TiV2C2 (R-3m) was studied in HSE06, where its elastic constant C33 equals 529.5 GPa, its elastic constant C44 equals 123.8 GPa, its Poisson's ratio (Hill average) equals 0.247, its longitudinal speed of sound in a polycrystal equals 9.174 km/s, its transverse speed of sound in a polycrystal equals 5.316 km/s and its elastic Debye temperature equals 806.7 K.
trigonal ZrVBr₆ (P3̄1m, no. 162) (at 4.5 GPa) was studied in LDA+U, where its magnetic moment equals 0.00 μB/atom.
AlSb (P63/mmc) was studied in HSE06, where its volume equals 23.1 Å³/atom. In the lab, AlSb (F-43m) shows a volume of 28.86 Å³/atom (diffraction).
Within HSE06, alpha-Sn (Fd3̄m, no. 227) (+2.4% biaxial strain in the (001) plane, other dimensions held) (remark: doubtful) is found to have a calculated smallest direct gap of 0.208 eV. When unstrained Sn (α, Fd-3m) is measured, the band gap is 0.0 eV (300 K).
Within r2SCAN0, h-BN-type MgO (at 4 GPa) is found to have a calculated smallest direct gap of 6.352 eV. When MgO (Fm-3m) at ambient pressure is measured, the band gap is 7.8 eV (direct).
rock-salt TiC (+0.5% uniaxial strain along [110]) was studied in PET-OMat-S (machine-learned potential), where its volume equals 10.2 Å³/atom. In the lab, unstrained TiC (Fm-3m) shows a volume of 10.13 Å³/atom (diffraction).
Within vdW-DF2, cubic Cd₆ZrO₈ (Fm3̄m, no. 225) is found to have a bulk modulus of 98 GPa.
Within GW (G₀W₀@r2SCAN), rhombohedral MgZn₃S₂Se₂ (R3m, no. 160) is found to have a calculated smallest direct gap of 2.929 eV.
Within CHGNet 0.3.0+D3(BJ) (machine-learned potential), tetragonal Cs₂SeI₄ (I4/mmm, no. 139) (+2.4% biaxial strain in the (001) plane, other dimensions held) is found to have a lowest optical phonon at the zone centre (negative if imaginary) of -27.27 cm⁻¹.
Within r2SCAN, monoclinic Au₅In (C2/m, no. 12) is found to have a density of states within about 0.2 eV of the Fermi level of 0.281 states/eV per atom, a shear modulus (Hill average) of 13.78 GPa, a Young's modulus (Hill average) of 40.00 GPa, a Poisson's ratio (Hill average) of 0.451, a longitudinal speed of sound in a polycrystal of 3.034 km/s and a transverse speed of sound in a polycrystal of 0.905 km/s.
Within r2SCAN, trigonal Mg₂Cd₃HgS₆ (P3m1, no. 156) is found to have a density of 4.386 g/cm³, a mean distance to the nearest neighbour of 2.499 Å, a lattice constant a of 4.114 Å, a lattice constant c of 20.11 Å and a mean distance from the S site to its 4 nearest neighbours of 2.519 Å.
Within PET-OMAD-S (machine-learned potential), monoclinic Ga₃NSbAs (Cc, no. 9) is found to have a volume of 19.7 Å³/atom.
NaLa2CsTe4 (P2/m) was studied in HSE06, where its calculated band gap equals 2.18 eV.
Within HISS, cubic CuZn₆ (Fm3̄m, no. 225) is found to have a density of states within about 0.2 eV of the Fermi level of 0.232 states/eV per atom.
Within rVV10, trigonal TaHfMoS₆ (P3m1, no. 156) (on the lattice of TaTiMoS6) is found to have a lowest optical phonon at the zone centre (negative if imaginary) of 19.06 cm⁻¹.
Within HSE06, hexagonal CrSi₂ is found to have a calculated band gap of 1.38 eV. Measurements on it find a band gap of 0.36 eV (single crystal, indirect, optical).
BaSrPH (P63mc) was studied in PBEsol, where its static dielectric constant equals 13.8.
PtRh (P-6m2) was studied in HISS, where its volume equals 14.4 Å³/atom.
Within HSE06+BSE, Sr2LaNbO6 (R-3) (remark: doubtful) is found to have a binding energy of the lowest direct exciton of 0.975 eV, an energy of the lowest bright exciton of 4.300 eV and a refractive index at 589 nm with excitons of 2.190.
monoclinic Mo₃WO₁₂ (Cm, no. 8) (+1.2% biaxial strain in the (001) plane) was studied in r2SCAN, where its lattice constant a equals 10.84 Å, its lattice constant b equals 10.82 Å, its lattice constant c equals 3.870 Å, its density equals 4.856 g/cm³, its mean distance to the nearest neighbour equals 1.758 Å and its shortest distance from Mo to its first shell of neighbours equals 1.738 Å.
cubic RbNa₂P (Fm3̄m, no. 225) was studied in MACE-MPA-0+D3(BJ) (machine-learned potential), where its bulk modulus equals 32 GPa.
Within r2SCAN, orthorhombic Ti₃O (Cmmm, no. 65) is found to have a lowest optical phonon at the zone centre (negative if imaginary) of 196.2 cm⁻¹, an electron-phonon coupling constant λ of 0.272 and an electrons' mean free path at 300 K of 6.201 nm.
tetragonal RbFeIrAs₂ (I4̄m2, no. 119) was studied in HSE06, where its largest spin moment on one atom equals 3.182 μB.
Within HSE06, wurtzite AlN (P63mc) (+0.75% shear strain between [0001] and [1-100]) is found to have a calculated band gap of 5.64 eV. As measured, unstrained AlN (2H, P63mc) has a band gap of 6.2 eV (300 K).